DFT results

At the B3LYP level, RbClO3 (#160) shows a calculated energy band gap of 7.39 eV.
According to r²SCAN with spin-orbit coupling, LaCuOS (#129) (single point on the r2SCAN geometry) has a calculated smallest valence-to-conduction band separation at the same k-point of 1.93 eV. When it is measured, the band gap is 3.14 eV (tetragonal layered LaCuOS-type, powder, optical absorption edge).
According to HSE06+D3, antiperovskite MgNi3C has a V/N of 10.4 Å3/atom.
At the GGA-PBEsol level, B2 HfRu shows a V/N of 16.5 Å3/atom. In experiments on it, the volume is 16.77 Å³/atom (diffraction).
According to PBE0, Zn2In2S5 (#160) has a formation energy per atom of -0.74 eV/atom.
According to rVV10, zinc blende CdTe has a zone-center transverse-optic mode frequency ω_TO of 133 cm^-1. In experiments on it, the zone-centre TO phonon is 140 cm⁻¹ (cubic).
At the r²SCAN level, Lu5Sn3 (#193) shows a V/N of 26.1 Å3/atom.
At the PBE+U level, kagome-staircase Ni3V2O8 shows a polycrystalline shear modulus G of 60.7 GPa, a Young's modulus (isotropic average) of 156 GPa, an isotropic Poisson ratio ν of 0.287, a C11 of 193 GPa, a C12 of 77.8 GPa and a C13 of 80.1 GPa.